Simulation summary

Task: estimate the HSE06@PBE result for ZnSnO₃ (zinc metastannate) (C2/m, No. 12).
Answer: theoretical band gap 2.33 eV
As measured, ZnSnO3 (R-3) has a band gap of 3.7 eV (powder, optical absorption).

Task: estimate the SevenNet-l3i5 (machine-learned potential) result for TlPbCl₂Br (Pmma, No. 51) (at 6 GPa).
Answer: volume 26.7 Å³ per atom

Task: estimate the vdW-DF-C09 result for MgCr2O4 (Cmc21).
Answer: mean electron effective mass 2.11 electron masses

Task: estimate the DFT (PBEsol) result for an atomically thin sheet of AlCl₃ (aluminium chloride) (-2% in-plane biaxial strain).
Answer: ionization potential 7.74 eV

Task: estimate the DFT (PBE) result for In₃SbP₂ (I-4m2, No. 119) ((110) in-plane biaxial strain of -1%).
Answer: lowest optical phonon at the zone centre (negative if imaginary) 40.65 cm⁻¹

Q: What does PET-OMat-S (machine-learned potential) give for AuBe5-type ZrNi₅ (F-43m, No. 216) ((111) in-plane biaxial strain of -2.4%)?
A: The volume is 12.1 Å³ per atom.

Q: What does MACE-MPA-0 (machine-learned potential) give for CdAl₂Bi₂ (Cmmm, No. 65)?
A: The volume is 27.6 Å³ per atom.

Task: estimate the DFT (PBE) result for ordered Cd₀.₂₅Hg₀.₂₅Zn₀.₅S (P3m1, No. 156) ((0001) in-plane biaxial strain of +1.2%).
Answer: volume 23.6 Å³ per atom

Task: estimate the DFT (PBE) result for ZnFeNiO₄ (Imma, No. 74) ((100) in-plane biaxial strain of +1%).
Answer: density of states within about 0.4 eV of the Fermi level 0.433 states/eV per atom, largest spin moment on one atom 1.318 μB, energy relative to the unstrained cell 1.634 meV/atom and mean in-plane stress, positive in tension 2.653 GPa

Q: What does DFT (PBEsol) give for kesterite CZTSe (-1.5% [001] uniaxial strain)?
A: The volume is 23.3 Å³ per atom.
When unstrained Cu2ZnSnSe4 (I-42m) is measured, the volume is 22.93 Å³/atom (diffraction).

Task: estimate the DFT (PBEsol) result for ordered AgCl₀.₆I₀.₄ (Immm, No. 71) ((001) in-plane biaxial strain of +1%).
Answer: mean electron effective mass 0.20 electron masses

Q: What does r2SCAN meta-GGA give for WMo3 (C2/m) (-0.5% biaxial strain in the (010) plane)?
A: The density of states within about 0.2 eV of the Fermi level is 0.512 states/eV per atom, the energy relative to the unstrained cell is 1.324 meV/atom and the mean in-plane stress, positive in tension is -2.429 GPa.

Q: What does DFT (PBEsol) give for an atomically thin sheet of Sc₂SeTe₂?
A: The mean distance to the nearest neighbour is 2.765 Å, the height between the outermost atoms is 6.653 Å, the lattice constant a is 4.003 Å and the mean distance from the Sc site to its 6 nearest neighbours is 2.858 Å.

Task: estimate the mBJ result for HfZrGeSnO8 (I-4) (remark: doubtful).
Answer: mean electron effective mass 1.95 electron masses

Q: What does DFT-LDA give for SrZn₂Sb₂ (P-4m2, No. 115)?
A: The volume is 25.3 Å³ per atom.
In experiments on SrZn2Sb2 (P-3m1), the volume is 27.06 Å³/atom (diffraction).

Q: What does PET-OMat-S (machine-learned potential) give for IrIn (Pm-3m, No. 221) ((001) in-plane biaxial strain of +2%)?
A: The energy relative to the unstrained cell is 2.590 meV/atom and the mean in-plane stress, positive in tension is 2.384 GPa.

Task: estimate the DFT (PBEsol) result for an atomically thin sheet of ordered Zr₀.₅Ti₀.₅PCl (remark: doubtful).
Answer: electron affinity 4.77 eV

Task: estimate the r2SCAN meta-GGA result for Sr2HfTiO6 (Pmm2) (+1.5% biaxial strain in the (001) plane).
Answer: volume 13.3 Å³ per atom

Q: What does SCAN give for MnFeAuAl (F-43m, No. 216)?
A: The net magnetic moment is 1.24 μB per atom.

Task: estimate the DFT (PBEsol) result for ordered TiCoGe₀.₅Si₀.₅ (P-6, No. 174).
Answer: formation energy -0.77 eV per atom

Q: What does r2SCAN+D3(BJ) give for ordered InP₀.₅As₀.₅ (R3m, No. 160)?
A: The bulk modulus is 65 GPa.

Task: estimate the MACE-MPA-0 (machine-learned potential) result for CrNbN₂ (P3m1, No. 156).
Answer: shear modulus (Hill average) 57.65 GPa, Young's modulus (Hill average) 156.4 GPa, elastic constant C11 271.7 GPa, elastic constant C12 162.8 GPa, elastic constant C13 129.8 GPa and elastic constant C33 255.6 GPa

Task: estimate the DFT (PBE) result for Ni2GeSi (P21/m) (+2% uniaxial strain along [010]).
Answer: theoretical band gap 0.00 eV

Task: estimate the DFT (PBEsol) result for Zr₂Ni₈AgGa (R3m, No. 160) ((0001) plane strained biaxially by -3%, remaining dimensions unchanged).
Answer: theoretical band gap 0.00 eV